Calculated properties

rhombohedral Ga₂InN₃ (No. 146), +1.6% axial strain in the [0001] direction by PBEsol+D3 => calculated smallest direct gap 0.766 eV
zinc-blende gallium(III) arsenide (No. 216), +3% axial strain in the [110] direction by DFT (LDA) => volume 22.9 Å³/atom; vs experimental value: unstrained GaAs (F-43m): volume 22.59 Å³/atom (diffraction)
Sr₂CoO₂I₂, sheet by DFT (PBE) => calculated band gap 0.00 eV
Tl₄O₃, sheet, under an in-plane biaxial strain of +1% by DFT (PBEsol) => energy relative to the unstrained cell 0.164 meV/atom, mean in-plane stress, positive in tension 0.639 N/m
SrLaGaO4 (I4mm), -1.5% biaxial strain in the (110) plane by HSE06@PBE => calculated band gap 5.24 eV
InGaTe3 (R3c) by MACE-MPA-0 (machine-learned potential) => formation energy -0.18 eV/atom
monoclinic GeSi₅N₈ (No. 6), -3% axial strain in the [010] direction by GFN1-xTB (tight binding) => hole mass (harmonic mean over directions) 1.944 m_e, energy relative to the unstrained cell 10.65 meV/atom, uniaxial stress, positive in tension -9.937 GPa
In3GaSe2S2 (P3m1), -2% biaxial strain in the (0001) plane by PBE+D3(BJ) => lowest optical phonon at the zone centre (negative if imaginary) 19.15 cm⁻¹
monoclinic K₂GeBr₆ (No. 14) by DFT (PBE) => mean electron effective mass 0.64 m_e
Sc2AlN3 (I4/mmm), -2.4% biaxial strain in the (110) plane by DFT (LDA) => energy relative to the unstrained cell 20.80 meV/atom, mean in-plane stress, positive in tension -14.20 GPa
trigonal strontium cerium oxide (SrCeO₃) (No. 156) by DFT (PBE) => elastic Debye temperature 281.9 K
rhombohedral cobalt monoxide (CoO) (No. 166) by DFT (PBE) => density of states within about 0.4 eV of the Fermi level 0.993 states/eV per atom, largest spin moment on one atom 2.372 μB; vs experimental value: CoO (rock salt, Fm-3m): ordered moment 3.8 μB (for Co)